amorphous Al2O3 with 7.2 OH per nm², surface Al atom (bonded to 6 O; 2.0 Å below the adsorbate-free surface's top heavy atom) beside reacted HCl (split into Cl (on Al) and H (on O)), coverage 0.90 per nm²; HSE06 ΔSCF on r²SCAN+rVV10 geometries (remark: its lab check passed, but had no case like this; one small patch, and a learned potential made the glass; the surface is metastable, as it has a lower form; its calibration, in a metal, may not carry over; other products may be lower); core-level Al 2p3/2 binding energy (from the vacuum level of the adsorbate-free surface, calibrated to one measured line) 79.99 eV
α-cristobalite SiO2(101) with 4.9 single silanols per nm², etch step (*O)HfF3 + HF(g) + H2O(g) → *OH + HfF4(g) + H2O(g) (HF breaking the last Hf-O back bond, with H2O as the proton's relay; once the site has reacted with 2 HF; Hf in place of the reacting Si atom; the site also has a dative bond to *OH), 1.63 nm² cell; RPBE//r²SCAN+rVV10 (remark: not checked against measurements; a lower adsorbed state, with the proton already passed, may exist; the reference surface relaxed to a lower form); co-adsorption energy of both molecules before reaction (negative if bound) -0.69 eV
beta-trisilicon tetranitride in P63/m, point defect Pd_Si, total magnetization (μB): 1 for q = -3, 0 for q = -4; HSE06 + one-dimensional multiphonon theory (remark: an unsure charge correction; the repulsion is overstated; such values missed their lab check badly, and real capture can be far faster); direct multiphonon capture cross-section at 300 K (electron capture at charge -3) 4.3e-22 cm²; direct multiphonon capture cross-section at 150 K (electron capture at charge -3) 3.7e-24 cm²; direct multiphonon capture cross-section at 450 K (electron capture at charge -3) 3.8e-21 cm²; direct multiphonon capture coefficient at 300 K (electron capture at charge -3) 5.9e-15 cm³/s; activation energy of the capture cross-section near 300 K (electron capture at charge -3) 0.15 eV
ring-opening reaction of cyclo[C(C)CCHCHCH]* to adsorbed CCHCHCHCC over Rh(211); rev-vdW-DF2 (remark: not checked against measurements); reaction energy (each species adsorbed separately) -0.44 eV
Ga2InAu2 in P63/mmc; r2SCAN; lattice constant a 4.2217 Å; lattice constant c 13.0581 Å [measured: a = 4.21, c = 12.986 Å (single crystal, 293 K, single-crystal X-ray diffraction)]
reaction Ru(dmpd)2* → Ru(dmpd)* + dmpd* on Ru(10-15), dmpd: 2,4-dimethylpentadienyl; harmonic transition-state theory on rev-vdW-DF2 (remark: this method missed its lab check on barriers; DFT didn't follow the whole path); log10 of the forward rate constant in s⁻¹ (200 °C) 10.7; log10 of the forward rate constant in s⁻¹ (300 °C) 11.0; log10 of the forward rate constant in s⁻¹ (400 °C) 11.2; log10 of the backward rate constant in s⁻¹ (300 °C, per site at unit coverages) -8.9; log10 of the reaction probability per collision from the gas (300 °C) 0.0
Si(100)-(2×1), with one H on each dimer atom, reaction Si-H* + HfCl4 → Si-Cl* + HfHCl3 at a full inhibitor layer of butylphosphonic acid (bound by BuPO3H2 + H* → PC4H10O3* + H2; 5.1 per nm²), less one molecule per cell,, 1.18 nm² cell, gas at 10 Pa; transition-state theory on ωB97M-V//r²SCAN+rVV10 (remark: not checked against measurements; with estimated vibrations); log10 of the rate constant of the reaction from the adsorbed state in s⁻¹ (250 °C) -4.1
amorphous phase of InGaZnO4 (270 K/ps quench), Ga atom (bonded to 4 O at 1.79 to 1.90 Å), melt-quench model no. 8, without defects; LAK on r²SCAN geometries (remark: such values missed their lab check; a learned potential made the glass; the sign means little, as η is near 1); quadrupole coupling C_Q of ⁷¹Ga 14.7 MHz
displacement of 2 H2O from [Cd(H2O)7]²⁺(aq) by C2H2N3⁻(aq) to form [Cd(C2H2N3)(H2O)5]⁺(aq), ligand, in any protonation state: 1,2,4-triazole; r²SCAN-D4/SMD//B3LYP-D4 with no outer waters (remark: the same calculation in ωB97M-V/SMD missed its lab check; the method's mean absolute error on like measurements is 8.8 log units); log10 of the binding constant at 25 °C 9.5
2H-moly disulfide, point defect Cl_S; DD-RSH-CAM (remark: this method missed its lab check); transition level above valence band (+1/0) 0.82 eV; transition level below conduction band (+1/0) 0.65 eV
HfO2 in Pca21, Ca migration by the interstitial mechanism, path: the lowest for long-range travel along one line, charge +2; r2SCAN (remark: depends on the cell's size; a rival form or path lies close; not checked against measurements); lowest principal value of the saddle's elastic dipole less the ground state's orientation average (positive if it expands the crystal) -10.4 eV; middle principal value of the saddle's elastic dipole less the ground state's orientation average (positive if it expands the crystal) 4.9 eV; highest principal value of the saddle's elastic dipole less the ground state's orientation average (positive if it expands the crystal) 28.6 eV
SiFCH3/Ir(111) adsorption system; rev-vdW-DF2; net Bader charge on the adsorbate 0.82 e; work function change on adsorption (one adsorbate per 1.03 nm²) -0.25 eV; highest harmonic wavenumber of the adsorbate 3018 cm-1
clean W(110) surface, reaction HfCp(NMe2)3 → Hf(C5H5)(NMe2)2* + NMe2* (HfCp(NMe2)3 = (cyclopentadienyl)tris(dimethylamido)hafnium), 1.13 nm² surface unit cell, gas-phase pressure of 10 Pa; transition-state theory on r²SCAN+rVV10 (remark: this method missed its lab check on sticking probabilities; crowded by its periodic images; the adsorbed molecule has a nearly broken bond; the product can fall back, so it assumes a further step that takes 1 s; with estimated vibrations); log10 of the net rate per site in s⁻¹, ignoring competing reactions (150 °C) -4.3; log10 of the net rate per site in s⁻¹, ignoring competing reactions (250 °C) -1.8; log10 of the net rate per site in s⁻¹, ignoring competing reactions (350 °C) -1.6; log10 of the net rate per site in s⁻¹, ignoring competing reactions (450 °C) -1.7
*Mo(HCl)NCl2 → *MoNCl2 + *HCl on β-Mo2N(001) (Mo/N-terminated); harmonic transition-state theory on RPBE//rev-vdW-DF2 (remark: a bond is so stretched that an adsorbate may be little more than its pieces); log10 of the forward rate constant in s⁻¹ (200 °C) 12.6; log10 of the forward rate constant in s⁻¹ (300 °C) 12.6; log10 of the forward rate constant in s⁻¹ (400 °C) 12.6
NiAl (nickel monoaluminide) in Pm-3m, vacancy-mediated Fe diffusion, Ni-site substitutional–vacancy pair, vacancy also on the Ni site; RPBE on r²SCAN geometries (remark: not checked against measurements; an upper bound; activation energies built on it missed their lab check); migration barrier (in all three dimensions) 2.55 eV; top of the highest hop in which the guest moves (above the lowest guest-vacancy pair) 2.53 eV
bilayer of H-WSTe (S-W-Te from the bottom) on MoSe2 midway between AbA BaB and AbA CbC stacking, stacking notation starts at the bottom, capitals mark anions, common in-plane lattice imposed on the layers; HSE06-D3(BJ) on r²SCAN+rVV10 geometries (remark: not checked against measurements); electrostatic potential step (vacuum above minus below) 1488.8 mV
3C-carborundum in F-43m, point defect Cu_Si, RTA at 300 K, 1×10^20 uncharged defects per cm³, each with 3 unpaired electrons; r²SCAN + T-matrix and Boltzmann transport (remark: this method missed its lab check; leaves out scattering by the defect's spin or reorientation; may not be converged in the phonon mesh); phonon frequency (below which 50% of the heat is carried) 2.1 THz; phonon mean free path (below which 50% of the heat is carried) 2400 nm
reaction MoF6(g) + SiH2I2(g) → Mo(s) + SiF4(g) + 2 HF(g) + 2 I(g); rev-vdW-DF2 (remark: this method missed its lab check, putting depositions too far uphill); electronic reaction energy -0.13 eV; reaction free energy with each gas at 1 bar (200 °C) -1.65 eV; reaction free energy with each gas at 1 bar (300 °C) -1.99 eV; reaction free energy with each gas at 1 bar (400 °C) -2.32 eV
an isolated pair of neutral Cs and Pt atoms, lowest electronic state found, spin-unrestricted; scalar-relativistic r²SCAN; net number of unpaired spins (1.6 Å apart) 1; net number of unpaired spins (1.8 Å apart) 1; net number of unpaired spins (2 Å apart) 1; net number of unpaired spins (2.2 Å apart) 1; net number of unpaired spins (2.4 Å apart) 1
otherwise H-covered Si(001)-2×1, with its top two layers of Ge, reaction B2H6(g) → BH3* + BH3(g) (dissociative adsorption) at the two atoms of one dimer (bare Ge and bare Ge), surface cell area 2.36 nm²; HSE06-D3(BJ)//r²SCAN+rVV10 (remark: r2SCAN+rVV10 missed its lab check on barriers; a lower path may exist; the products lie above the transition state; the saddle covers only part of the step); activation barrier (from the adsorbed state) 0.56 eV; transition-state energy (relative to the separated reactants) 0.13 eV; overall barrier (largest rise from any state to a later one, desorption included) 1.10 eV
regular Si-Si bond near the SiO2/Si0.75Ge0.25(001) interface with Si0.75Ge0.25 strained to Si, 1.4 Å deep in Si0.75Ge0.25 from interface 1, site coordinated by 1 O and 3 Si; TASK (remark: one site in one model; shallow levels aren't counted); stable charge across the gap of Si0.75Ge0.25 0.00 e
Ru(0001)/amorphous SiO2/Ru(0001) with an excess of 1.1 O atoms nm⁻², Si atom (bonded to 4 O at 1.62 to 1.67 Å; 5.0 Å into the amorphous SiO2 from the electrode's outer plane) in a stack; r²SCAN ΔSCF (remark: atoms' shifts narrowly missed their lab check; one small model of the interface; the oxide's binding energies are probably too high); core-level Si 2p binding energy (from the Fermi level, calibrated to one measured line) 103.46 eV
diffusion of the N vacancy along the (10-13) twin boundary in WC-type TaN; r2SCAN (remark: not checked against measurements); segregation energy from the same defect in bulk TaN (negative if bound) -2.63 eV
Si-N cleavage reaction in the SiN_x wet etch by aqueous H3PO4 (model cluster Si(NH2)2F-NHSiH3), no further explicit waters, etchant at 1 mol/L, associative path; LC-ωPBE-D3(BJ)/SMD//B3LYP-D4 (remark: this method missed its lab check); Gibbs energy of the product complex relative to the separated reactants (25 °C) -69.9 kJ/mol
P21/c monoclinic phase of Hf0.5Zr0.5O2 with Lu dopants at 6.25% of cation sites and charge-neutralizing O vacancies at 1.56% of sites, in-plane lattice fixed to the polar phase's (001) plane at 0% biaxial strain, most stable orientation of this phase, one Hf15Zr15Lu2O63 special quasirandom structure; r²SCAN+rVV10; effective coordination number of O 3.4; mean bond length of O 2.135 Å
ZnCl2(100) (δ polymorph), reaction Zn* + 2 Cl* + PMe3(g) → Zn vacancy + ZnCl2(PMe3)(g) at a top Zn atom (originally bonded to 4 Cl), surface unit cell of 1.82 nm²; rev-vdW-DF2//r²SCAN+rVV10 (remark: not checked against measurements); overall reaction energy per atom removed 1.25 eV
amorphous SiO2 between W(110) electrodes with 1.8 more O per nm², O atom (bonded to 1 Si at 1.64 Å and 2 W at 2.18 Å; 1.7 Å into the amorphous SiO2 from the electrode's outer plane) in a stack; r²SCAN ΔSCF (remark: atoms' shifts narrowly missed their lab check; one small model of the interface; the stack has a lower, rebuilt form; the shift's zero is unsure by a few tenths of an eV); core-level O 1s binding-energy shift (relative to the mean line 3 to 5.5 Å from the metal in the amorphous SiO2) -1.40 eV
clean TiN(100) vs. a-SiO2 with 4.1 OH/nm², initial uptake of MoOF4 after the inhibitor bis(dimethylamino)dimethylsilane (100 Pa; a full layer wherever it stays), precursor gas at 10 Pa; transition-state theory on optB88-vdW//r²SCAN+rVV10 (no better than guessing on published processes) (remark: r2SCAN+rVV10 missed its lab check on sticking probabilities; first steps on ideal surfaces, not a film's selectivity; one patch of a glass that a learned potential made; the slab has a lower form; this approach missed its lab check on selectivity); log10 of the uptake rate on TiN(100) over that on SiO2 (250 °C) 6.6
N2(ads) on TiN(100) with N/Ti termination; r²SCAN+rVV10//rev-vdW-DF2 (remark: the same calculation in rev-vdW-DF2 missed its lab check); adsorption energy (negative if bound) -0.54 eV; formation energy (against NH3(g) and H2(g)) 1.45 eV
C_Si + H near the 4H-SiC/SiO2 interface (polar faces), 4H-SiC(0001) Si-face/SiO2, interface no. 1, 5.8 Å on the semiconductor side; r2SCAN (remark: one site in one model; not checked against measurements); binding energy (positive if bound) relative to interstitial H 7.0 Å into the 4H-SiC (Fermi level at the CBM of 4H-SiC) 1.09 eV
shorted MIM capacitor with a wurtzite AlN(0001) dielectric and W(111) electrodes, 8 cation planes thick, bcc W strained to fit the film, abrupt single-domain model, at the interface that the polarization points toward; r²SCAN+rVV10 (remark: not checked against measurements); areal density of contacts from the film's N to the electrode's W 2.7 per nm²; shortest length of contacts from the film's N to the electrode's W 2.56 Å; mean length of contacts from the film's N to the electrode's W 2.66 Å; areal density of contacts from the film's Al to the electrode's W 26.7 per nm²; shortest length of contacts from the film's Al to the electrode's W 2.61 Å; mean length of contacts from the film's Al to the electrode's W 2.97 Å
the reaction HF* → F* + H* on Al-terminated θ-CuAl2(001); optB88-vdW//rev-vdW-DF2 (remark: not checked against measurements); reaction energy (each species adsorbed separately) -1.82 eV